Simulation summary

PBE0 predicts that LiIrSSe [R3m] has a calculated electronic band gap of 2.5 eV.
HSE06 predicts that Be4ZrTi [Immm] (+0.5% biaxial strain in the (001) plane) has a calculated electronic band gap of 0.0 eV.
r2SCAN+D3(BJ) predicts that MgHgS2 [P3m1] (+2.25% uniaxial strain along [1-100]) has a calculated electronic band gap of 0.9 eV.
r2SCAN+D3(BJ) predicts that HfTiSe2Te2 [Pm] (+1.5% biaxial strain in the (100) plane, other dimensions held) has a calculated electronic band gap of 0.0 eV.
RS-DDH predicts that alpha-BaZrP2O8 has a calculated electronic band gap of 7.8 eV.
evGW0@r2SCAN predicts that CsBrF2 [Pnnm] (+0.5% biaxial strain in the (010) plane) has a calculated electronic band gap of 8.2 eV.
GW (G0W0 from HSE06) gives SiSSe [Ima2] a calculated electronic band gap of 4.6 eV.
PBEsol gives RbCsK3F5 [Cm] a calculated electronic band gap of 5.8 eV.
PBE0 gives AgVO3 [R-3] a calculated electronic band gap of 3.7 eV.
r2SCAN gives Al2B3P4Sb [R3m] a calculated electronic band gap of 0.7 eV.
As measured, MgSiN2 (wurtzite-type superstructure, orthorhombic, Pna21) has a band gap of 5.6 eV (powder, X-ray absorption and emission spectroscopy). revTPSS gives MgSiN2 [R-3m] a calculated electronic band gap of 0.0 eV.
In experiments on ScN (Fm-3m), the band gap is 0.9 eV. HSE06 gives ScN [P-6m2] a calculated electronic band gap of 0.9 eV.
Experiment gives unstrained Li2O (Fm-3m) an optical gap of 6.6 eV (optical absorption). LC-ωPBE predicts that Li2O [Pnma] (+1.6% uniaxial strain along [100]) has a calculated electronic band gap of 13.2 eV.
HISS gives W2RuAl [Cmmm] a calculated electronic band gap of 0.0 eV.
rSCAN predicts that WSi3C4 [Amm2] (-4.5% biaxial strain in the (001) plane, other dimensions held) has a calculated electronic band gap of 0.0 eV.
rVV10 gives BiSbAs2 [R3m] (-1% uniaxial strain along [1-100]) a calculated electronic band gap of 0.0 eV.